First-principles data

| Compound | Space group | Method | Remark | Cell volume per atom [A^3/atom] | experiment |
|---|---|---|---|---|---|
| Be1 Cd1 Pb2 Sn4 Te8 | Fmmm | DFT (r2SCAN) | - | 31.2 | - |
| Ti3MoC4 | I4/mmm | hybrid DFT (HSE06) | - | 9.9 | - |
| In1 S1 Sb1 Te2 | Cm | MS1 | doubtful: it relaxed to a cell whose proportions differ from the given one's by over 8% | 30.2 | - |
| C2H6Cd | P2_1/c | HSE06+D3 | - | 10.8 | volume 11.16 Å³/atom (150 K, diffraction) |